hexagonal Sc3CuS3Te2 (space group P-62m, hexagonal); MACE-MPA-0 (machine-learned potential); elastic constant C44 2.96 GPa; highest zone-centre vibration of the computed cell 358.9 cm⁻¹; Poisson's ratio (Hill average) 0.446
trigonal Hf3TaNb2N6 (space group P3m1, trigonal); MACE-MPA-0 (machine-learned potential); elastic constant C44 157.2 GPa; Poisson's ratio (Hill average) 0.273
tetragonal YSiGeTaO8 (space group I-4m2, tetragonal); MACE-MPA-0 (machine-learned potential); elastic constant C44 52.47 GPa; highest zone-centre vibration of the computed cell 859.9 cm⁻¹; energy of mixing from YSi2TaO8 and YGe2TaO8 in the I-4m2 structure 6.639 meV/atom; Poisson's ratio (Hill average) 0.328; longitudinal speed of sound in a polycrystal 6.857 km/s; transverse speed of sound in a polycrystal 3.473 km/s
tetragonal K5Sr2As3 (space group I4/mmm, tetragonal); PET-OMat-S+D3(BJ) (machine-learned potential); elastic constant C44 11.86 GPa
rhombohedral InAlO3 (space group R3c, rhombohedral); MACE-MPA-0+D3(BJ) (machine-learned potential); elastic constant C44 91.22 GPa
rhombohedral ordered ZnSe0.4Te0.6 (space group R3m, rhombohedral); PET-MAD-S 1.6 (machine-learned potential); elastic constant C44 24.05 GPa
rhombohedral HgSnCO (space group R3m, rhombohedral); SevenNet-0 (machine-learned potential); elastic constant C44 31.40 GPa; Poisson's ratio (Hill average) 0.337; longitudinal speed of sound in a polycrystal 4.370 km/s; transverse speed of sound in a polycrystal 2.165 km/s; elastic Debye temperature 281.6 K
trigonal SnSi5C3Ge3 (space group P3m1, trigonal); SevenNet-l3i5 (machine-learned potential); elastic constant C44 31.76 GPa
trigonal ordered Mg0.5Zn0.5Se (space group P3m1, trigonal); PET-OMAD-S (machine-learned potential); elastic constant C44 14.36 GPa
TaNbCN (space group P3m1); PET-OMAD-S (machine-learned potential); elastic constant C44 152.5 GPa; Poisson's ratio (Hill average) 0.263; longitudinal speed of sound in a polycrystal 6.771 km/s; transverse speed of sound in a polycrystal 3.838 km/s; elastic Debye temperature 577.4 K
tetragonal Fe4Ni (space group I4/m, tetragonal); PET-OMat-S (machine-learned potential); elastic constant C44 104.1 GPa
trigonal SnO2 (space group P3_121, trigonal); PBE; elastic constant C44 7.86 GPa; Poisson's ratio (Hill average) 0.311; longitudinal speed of sound in a polycrystal 2.334 km/s; transverse speed of sound in a polycrystal 1.221 km/s; elastic Debye temperature 153.9 K; vs observed: SnO2 (P42/mnm): Poisson's ratio = 0.291 (polycrystal, 293 K), transverse speed of sound = 3.75 km/s (polycrystal, ultrasonic); SnO2 (rutile, P42/mnm): longitudinal speed of sound = 6.91 km/s (polycrystal), Debye temperature = 554.8 K (298 K, from elastic constants, Hill average of measured single-crystal constants)
wurtzite GaAs; GFN1-xTB (tight binding); elastic constant C44 21.74 GPa
Ni (space group Fm-3m); PBE; elastic constant C44 128.2 GPa; largest spin moment on one atom 0.649 μB; Poisson's ratio (Hill average) 0.294; longitudinal speed of sound in a polycrystal 5.994 km/s; transverse speed of sound in a polycrystal 3.236 km/s; elastic Debye temperature 485.4 K; vs observed: C44 = 124.2 GPa (fcc), ordered moment = 0.6 μB (for Ni, reduced to saturation at 0 K), Poisson's ratio = 0.31 (fcc, 298 K), longitudinal speed of sound = 5.6 km/s (isotropic), transverse speed of sound = 2.96 km/s (293 K, isotropic solid), Debye temperature = 375 K (fcc)
In3GaTeSe3 (space group P3m1); SevenNet-l3i5+D3(BJ) (machine-learned potential); elastic constant C44 5.94 GPa; Poisson's ratio (Hill average) 0.320
rhombohedral PdNi4 (space group R-3m, rhombohedral); MEAM (force field); elastic constant C44 68.14 GPa; Poisson's ratio (Hill average) 0.316; longitudinal speed of sound in a polycrystal 5.541 km/s; transverse speed of sound in a polycrystal 2.873 km/s; elastic Debye temperature 419.2 K
CsRbBr2 (space group P4/mmm); PBE; elastic constant C44 3.90 GPa; Poisson's ratio (Hill average) 0.287; longitudinal speed of sound in a polycrystal 2.335 km/s; transverse speed of sound in a polycrystal 1.277 km/s; elastic Debye temperature 124.4 K
monoclinic ordered Mg0.5Hg0.5O (space group C2, monoclinic); MACE-MPA-0 (machine-learned potential); elastic constant C44 33.67 GPa
HfTi2N3 (space group P-3m1); PET-MAD-S 1.6 (machine-learned potential); elastic constant C44 185.9 GPa; Poisson's ratio (Hill average) 0.250
rhombohedral AgCrSeTe (space group R3m, rhombohedral); PET-OMat-S (machine-learned potential); elastic constant C44 13.43 GPa
rhombohedral FePd (space group R-3m, rhombohedral); MEAM (force field); elastic constant C44 30.85 GPa
rhombohedral Ga7AsP3Sb3 (space group R3, rhombohedral); PBE; elastic constant C44 34.46 GPa; highest zone-centre vibration of the computed cell 335.9 cm⁻¹; energy of mixing from Ga7As4Sb3 and Ga7P4Sb3 in the R3 structure 1.511 meV/atom; Poisson's ratio (Hill average) 0.230; Vickers hardness (empirical estimate) 5.820 GPa; longitudinal speed of sound in a polycrystal 4.742 km/s
trigonal LiNbO3; PBE; elastic constant C44 47.40 GPa; Poisson's ratio (Hill average) 0.271; longitudinal speed of sound in a polycrystal 6.310 km/s; transverse speed of sound in a polycrystal 3.535 km/s; elastic Debye temperature 528.8 K; vs observed: C44 = 60 GPa (trigonal, 298 K), Poisson's ratio = 0.261 (trigonal, single crystal, 298 K, Hill average of single-crystal constants, adiabatic, ultrasonic pulse), longitudinal speed of sound = 7.4 km/s, transverse speed of sound = 3.777 km/s (trigonal, single crystal, 293 K, Hill average of single-crystal constants, adiabatic, resonance), Debye temperature = 560 K (calorimetric, approximate; same value from elastic constants)
rhombohedral CuZnSe2 (space group R3m, rhombohedral); MACE-MPA-0 (machine-learned potential); elastic constant C44 14.98 GPa; Poisson's ratio (Hill average) 0.355; longitudinal speed of sound in a polycrystal 3.860 km/s; transverse speed of sound in a polycrystal 1.830 km/s; elastic Debye temperature 217.1 K
rhombohedral MgAl7 (space group R-3m, rhombohedral); PET-MAD-S 1.6 (machine-learned potential); elastic constant C44 36.90 GPa
rhombohedral HfNbW2C3 (space group R3m, rhombohedral); PET-OMat-S (machine-learned potential); elastic constant C44 44.92 GPa; Poisson's ratio (Hill average) 0.342; longitudinal speed of sound in a polycrystal 5.476 km/s; transverse speed of sound in a polycrystal 2.685 km/s; elastic Debye temperature 388.0 K
rhombohedral NiClI (space group R3m, rhombohedral); LDA; elastic constant C44 7.25 GPa; largest spin moment on one atom 1.176 μB
rhombohedral ordered Sn0.3Ge0.3Si0.4 (space group R3m, rhombohedral); PET-OMAD-S (machine-learned potential); elastic constant C44 24.60 GPa; Poisson's ratio (Hill average) 0.292; Vickers hardness (empirical estimate) 4.474 GPa
rhombohedral Cd2Zn3S4Te (space group R3m, rhombohedral); PET-OMat-S (machine-learned potential); elastic constant C44 18.25 GPa; Poisson's ratio (Hill average) 0.328; longitudinal speed of sound in a polycrystal 4.178 km/s; transverse speed of sound in a polycrystal 2.114 km/s; elastic Debye temperature 244.1 K
ilmenite-type LiTaO3; PBEsol; elastic constant C44 23.96 GPa
trigonal Ga6N5P (space group P3m1, trigonal); PET-OMat-S (machine-learned potential); elastic constant C44 73.76 GPa; Poisson's ratio (Hill average) 0.248; Vickers hardness (empirical estimate) 12.37 GPa
trigonal MnFe2 (space group P-3m1, trigonal); PET-OMat-S (machine-learned potential); elastic constant C44 67.72 GPa; Poisson's ratio (Hill average) 0.323; longitudinal speed of sound in a polycrystal 5.912 km/s; transverse speed of sound in a polycrystal 3.023 km/s; elastic Debye temperature 451.1 K